formula; symmetry; theory; mean plasma energy ħω_p [eV]; experimental value
Ca3BiTe2; P-3m1; r2SCAN+rVV10, from the Fermi surface; 2.54; -
ZrPdSb; Pnma; r2SCAN, from the Fermi surface; 2.49; -
AgSb₂As; P4mm; r2SCAN, from the Fermi surface; 5.93; -
B₂CN; Amm2; r2SCAN, from the Fermi surface; 4.93; -
GeTa₅N₄; P6̄m2; r2SCAN, from the Fermi surface; 2.99; -
PtTe; R-3m; r2SCAN+D4, from the Fermi surface; 6.14; -
AgTe₂; P3̄m1; r2SCAN+D4, from the Fermi surface; 6.93; -
CaHf₃N₄; Pm3̄m; r2SCAN, from the Fermi surface; 6.56; -
ScTiH₄; P4/mmm; r2SCAN+rVV10, from the Fermi surface; 1.49; -
Hg₂Ge₂O₇; Fd3̄m; r2SCAN+rVV10, from the Fermi surface; 1.06; -
Dy6MgSc2HfS14; P2/m; r2SCAN+rVV10, from the Fermi surface; 1.82; -
GaAl₂C; P3̄m1; r2SCAN, from the Fermi surface; 6.26; -
IrTe₂; P3̄m1; r2SCAN, from the Fermi surface; 5.03; plasma energy 4.84 eV (single crystal, in the basal plane, 300 K, reflectance)
TaC; P63/mmc; r2SCAN+rVV10, from the Fermi surface; 3.81; TaC (Fm-3m): plasma energy 7.9 eV (fit to optical phase data)
HfZr₂C₂; P3̄m1; r2SCAN, from the Fermi surface; 3.06; -
Ca₂HfTaO₆; P2₁/c; r2SCAN, from the Fermi surface; 0.98; -
Sr₂MgSnO₆; Fm3̄m; r2SCAN, from the Fermi surface; 2.28; -
AgAuHg; Ama2; r2SCAN+rVV10, from the Fermi surface; 8.09; -
TaNbO3F3; Cc; r2SCAN, from the Fermi surface; 2.42; -
Rb₄Bi₄O₁₁F; P4/mmm; r2SCAN+rVV10, from the Fermi surface; 2.68; -
SrHg₄Cd; P6̄; r2SCAN, from the Fermi surface; 4.34; -
InSn; P4/mmm; r2SCAN+rVV10, from the Fermi surface; 10.39; -